Calculated properties

- RuW2 [P-3m1]: r²SCAN crystal density 17.01 g cm⁻³, mean distance to the closest neighbouring atom 2.656 Å, a-axis length 4.402 Å, unit cell dimension c 5.455 Å, W-site bond distance averaged over the first neighbor shell 2.812 Å
- HfScN [P-6m2], under 7.5 GPa: GGA-PBEsol near-Fermi-level density of states (DOS, window half-width ≈ 0.2 eV) 0.356 states/eV per atom
- C24H20Si [P-421c], +0.5% (110) biaxial strain: r2SCAN+D3(BJ)-ATM volume per atom 9.6 Å^3/atom [lab value: unstrained C24H20Si (P-421c): volume 10.29 Å³/atom (293 K, diffraction)]
- Cr2AsTe6 [P-31m], on the lattice of Cr2SbTe6: HSE calculated band gap 0.00 eV
- CdPbSTe [R3m]: MACE-MPA-0 (machine-learned potential) volume per atom 28.0 Å^3/atom
- Ni2Mn3Cr [Amm2], under 12 GPa: GGA-PBEsol volume per atom 10.0 Å^3/atom
- TaYO4 [P21]: SevenNet-0+D3(BJ) (machine-learned potential) volume per atom 12.0 Å^3/atom [lab value: TaYO4 (P2/c): volume 12.22 Å³/atom (diffraction)]
- Sr4Te3 [R-3m], under uniaxial strain of -2.4% in the [1-100] direction: GAM E(ε) − E(0) 2.930 meV per atom, uniaxial stress σ (positive in tension) -0.798 GPa
- FeLiSe2 [P63mc]: r²SCAN net magnetic moment μ 0.25 μB/atom
- GaKBr6 [P1], uniaxial ε_[001] = -3%, ε⊥ = 0: r²SCAN calculated band gap 2.39 eV
- AlCr2HfC2 [P63/mmc]: GGA-PBEsol (remark: without LO-TO splitting) highest optical phonon frequency at Γ 625 cm⁻¹
- Y4SeS2 [R-3m]: MACE-MPA-0 (machine-learned potential) Hill shear modulus 37.92 GPa, E_VRH 96.10 GPa, elastic stiffness c11 122.6 GPa, elastic stiffness c12 34.40 GPa, elastic stiffness c13 48.92 GPa, elastic stiffness c33 109.0 GPa